HfSnO4 (P-4m2) by DFT (r2SCAN) → volume 11.2 Å³/atom
In6AlP5As2 (R3m), under biaxial strain of -1.5% in the (0001) plane by PET-OMat-S (machine-learned potential) → energy relative to the unstrained cell 4.754 meV/atom, mean in-plane stress, positive in tension -1.946 GPa
PbSi2C3 (P3m1), at 6 GPa by PBEsol+D3 → volume 12.4 Å³/atom
TiVO4 (Cmmm), ε_biax = +2.4% in the (100) plane, all other strains zero by DFT (PBEsol) → mean distance to the nearest neighbour 1.946 Å, shortest distance from V to its first shell of neighbours 1.946 Å, longest distance from V to its first shell of neighbours 1.948 Å
marcasite ferrous disulfide, uniaxial strain ∥ [001]: +0.8% by DFT (PBE) → volume 13.7 Å³/atom; vs experiment: unstrained FeS2 (Pnnm): volume = 13.61 Å³/atom (diffraction)
Y2InN3 (P-3m1) by HSEsol → theoretical band gap 1.59 eV
ScBN2 (Pmm2) by rev-vdW-DF2 → mean electron mass 0.53 m_e
ordered SnS1.5Se0.5, isolated sheet by DFT (PBE) (remark: doubtful) → ionization energy 6.10 eV
Ge2SeTe, sheet, -1% uniaxial strain in its plane, at right angles to a shortest lattice vector by r2SCAN+rVV10 → ionization energy 4.33 eV
GdCo2Ge2 (I4/mmm) by DFT (PBEsol) → volume 15.4 Å³/atom
Ti2CN (Pmmm), P4/mmm order by TPSS → theoretical band gap 0.00 eV
ordered In0.75Al0.25N (Pm) by HSE06@PBE → theoretical band gap 1.24 eV
VAsCl, isolated sheet by DFT (LDA) (remark: doubtful) → density of states within about 0.2 eV of the Fermi level 0.888 states/eV per atom, spin polarisation near the Fermi level -25.01 %
SnTeO4 (Cmmm) by GW (G0W0 from PBE) → theoretical band gap 1.31 eV
BST 50/50 (P4mm), under biaxial strain of -1.6% in the (001) plane by DFT (PBE) → energy relative to the unstrained cell 5.141 meV/atom, mean in-plane stress, positive in tension -3.780 GPa
W3Ti4MoSi8 (Pm), under biaxial strain of -0.8% in the (010) plane by DFT (PBEsol) → density of states within about 0.4 eV of the Fermi level 0.612 states/eV per atom, energy relative to the unstrained cell 1.858 meV/atom, mean in-plane stress, positive in tension -2.816 GPa
ordered VSi0.5Ge1.5 (Amm2) by RPBE → energy of formation -0.11 eV/atom
rutile vanadium(IV) oxide (P42/mnm), uniaxial strain ∥ [001]: -2% by DFT (LDA) → density of states within about 0.2 eV of the Fermi level 0.738 states/eV per atom, largest spin moment on one atom 0.000 μB
HfTiSe2Te2, isolated sheet by DFT (PBE) (remark: doubtful) → work function 4.95 eV
FePdPtNi (Pmmm) by DFT (PBE) → density of states within about 0.2 eV of the Fermi level 0.876 states/eV per atom, mean Fermi velocity 3.114 10⁵ m/s, spin polarisation near the Fermi level -55.75 %, largest spin moment on one atom 3.134 μB
CrNbN2 (P4/mmm), uniaxial strain ∥ [001]: -0.8% by DFT (PBEsol) → mean transverse strain 0.117 %
Ba3ZrHf2O9 (P4/mmm) by DFT (r2SCAN) → theoretical smallest direct gap 4.094 eV
ordered Ta0.5Nb0.5N (Pmm2) by DFT (r2SCAN) (remark: doubtful: it includes the strain energy of another functional's geometry) → energy of formation -1.30 eV/atom
BiSbTe3 (R3m) by DFT (LDA) → volume 31.9 Å³/atom